With rVV10, we obtain for epsilon-InSe (uniaxial ε_[11-20] = +1.5%, ε⊥ = 0) (remark: without LO-TO splitting) a top zone-centre optical mode of 208 cm^-1. When unstrained InSe (P-6m2) is measured, the highest zone-centre phonon is 226 cm⁻¹ (Raman scattering).

With HSE06, we obtain for Bi4SeTe5 in R-3m a calculated smallest direct gap of 0.696 eV.

Calculations on Ba2CN2Br2 in C2/m with HSE06 yield a calculated smallest direct gap of 5.170 eV.

With vdW-DF3-opt2, we obtain for CaAl2S4 in R-3m (remark: without LO-TO splitting) a top zone-centre optical mode of 574 cm^-1.

Calculations on wurtzite GaN in P63mc (-1.2% uniaxial strain along [1-100]) with r2SCAN yield an a-axis lattice constant of 3.164 angstrom, a lattice constant c of 5.203 angstrom, a density of 6.117 g/cm^3, a mean nearest-neighbor separation of 1.941 angstrom, a minimum distance from Ga to its nearest neighbors of 1.941 angstrom and a d_max from Ga to its first coordination shell of 1.955 angstrom. In the lab, GaN (wurtzite, P63mc) shows a = 3.189, c = 5.186 Å (single crystal, 5e+19 carriers per cm³, 298 K, high-pressure grown platelets). In the lab, unstrained GaN (wurtzite, P63mc) shows a density of 6.15 g/cm³.

With r2SCAN+D3(BJ)-ATM, we obtain for K2CdSnS4 in C2 (remark: without LO-TO splitting) a top zone-centre optical mode of 356 cm^-1.

Calculations on VRu2 in Immm (at the lattice parameters of VNi2) with WC yield a DOS within ~0.2 eV of EF of 1.105 states/eV per atom and an average Fermi velocity of 4.315 10⁵ m/s.

With optB88-vdW, we obtain for Hf2Rh in P-3m1 a cell volume per atom of 18.4 Å³/atom.

Calculations on NbMn4Al in F-43m with r2SCAN yield a DOS within ~0.2 eV of EF of 0.777 states/eV per atom, a spin polarization ratio near the Fermi energy of -16.55 % and a maximum local spin moment of 3.544 μB.

With PBEsol, we obtain for CsRb2WO3F3 in R3 a calculated band-gap energy of 4.57 eV.

Calculations on TiIr in Pmma with MACE-MPA-0 (machine-learned potential) yield a ΔEf of -0.83 eV/atom.

With LDA, we obtain for AuPSe4 in P-1 a ΔEf of 0.00 eV/atom.

With PBEsol, we obtain for ScZrP2 in I41/amd a cell volume per atom of 17.9 Å³/atom.

With vdW-DF3-opt1, we obtain for AgZnAlS3 in Cm (at the lattice parameters of AgZnGaS3) a calculated band-gap energy of 1.22 eV.

Calculations on ε-ZrH2 in I4/mmm with r2SCAN yield an a-axis lattice constant of 3.524 angstrom, a lattice constant c of 4.420 angstrom, a density of 5.641 g/cm^3, a mean nearest-neighbor separation of 2.080 angstrom and an average bond length from Zr to its 8 closest atoms of 2.080 angstrom. When ZrH2 (I4/mmm) is measured, a = 3.527, c = 4.46 Å (diffraction) and the density is 5.6 g/cm³ (298 K).

Calculations on TeO2 in Fdd2 ([100]–[010] shear strain: +3%) with r2SCANh (remark: doubtful: the step to a band edge, which was taken from another method's bands, may not hold here) yield a calculated band-gap energy of 4.28 eV. In the lab, unstrained TeO2 (α, P41212) shows an optical gap of 3.75 eV.

Calculations on CsRb2Au3Bi2 in R-3m with optPBE-vdW yield a cell volume per atom of 36.4 Å³/atom.

With HSE06, we obtain for Lu2InSn3O6 in C2/m (-3% biaxial strain in the (010) plane, other dimensions held) a calculated band-gap energy of 0.00 eV.

Calculations on Li3TaO4 in I-42m (at the lattice parameters of Li3VO4) with HSE06 yield a calculated smallest direct gap of 7.672 eV. Measurements on unstrained Li3TaO4 (alloy, Fm-3m) find a smallest direct gap of 4.95 eV (diffuse reflectance).

Calculations on LaAgO2 in P63/mmc with MS2 (remark: doubtful: it includes the strain energy of another functional's geometry) yield a ΔEf of -2.17 eV/atom.

With PBEsol, we obtain for HfPdZn2 in F-43m an elastic modulus C44 of 61.52 GPa and an isotropic Poisson ratio (VRH) of 0.411.

Calculations on GdNi2B2C in I4/mmm with PBEsol (remark: without LO-TO splitting) yield a top zone-centre optical mode of 1284 cm^-1.

With AM05, we obtain for Li4CuSi in P4/mmm a DOS within ~0.2 eV of EF of 0.321 states/eV per atom.

With LDA, we obtain for ZnN2F2 in C2/m (at 0.5 GPa) a calculated band-gap energy of 4.88 eV.